At the r²SCAN level, BiPO4 (P21/m) shows an incompressibility of 61 GPa. Measurements on BiPO4 (P21/c) find a bulk modulus of 117 GPa (high-pressure powder X-ray diffraction). According to HSE, CsRbP2S6 (Imm2) has a calculated smallest valence-to-conduction band separation at the same k-point of 3.01 eV, a density of 2.48 g cm⁻³ and an energy above the convex hull of competing phases of 2 meV atom⁻¹. At the r2SCAN+rVV10 level, tetragonal BiSF (P4/nmm, No. 129) shows a total magnetic moment per atom of 0.00 μB/atom. According to GGA-PBEsol, tetragonal Tl₅Mg₂CaLi₂ (P4/mmm, No. 123) has an average volume per atom of 23.1 A^3/atom. According to r2SCAN+U, cubic VBeK₂F₆ (Fm3̄m, No. 225) has an average volume per atom of 11.7 A^3/atom. At the an independent-particle absorption spectrum (r2SCAN+rVV10, shifted to G0W0's gap) level, tetragonal Sn₂Cs₂O₃ (I4/mmm, No. 139) (gap: G0W0, wavelength: 589, thickness: 500) shows a calculated optical absorption edge minus bandgap of 0.00 eV, a 589 nm refractive index of 2.06 and a birefringence at a wavelength of 589 nm of 0.009. At the r2SCAN+rVV10 with independent particles and HSE06's gap level, Li2ThCl6 (P-31m) (gap: HSE06, wavelength: 589, thickness: 500) shows an ion-clamped dielectric constant within the independent-particle approximation (IPA) of 3.14. At the perturbation theory (r2SCAN) level, hexagonal AgSrSb (P6₃/mmc, No. 194) (temperature: 600, bands: hse06, carriers: electrons, doping: 19) shows an ε∞ (AMSET input) of 12.9. At the r2SCAN+rVV10, averaged at 300 K level, Sr3GaN3 (P63/m) shows an average hole effective mass of 1.76 m0. At the r2SCAN, averaged at 300 K level, Cs2AgSbCl6 double perovskite (Fm-3m) shows an average hole effective mass of 0.44 m0. At the r²SCAN level, rhombohedral P₂O₃S₂ (R3, No. 146) shows a density of 2.40 g cm⁻³, an energy above the convex hull of competing phases of 35 meV atom⁻¹ and an E_coh of 4.35 eV/atom. At the GGA-PBEsol level, Cs2LiLuBr6 (P-3m1) shows a total magnetic moment per atom of 0.00 μB/atom.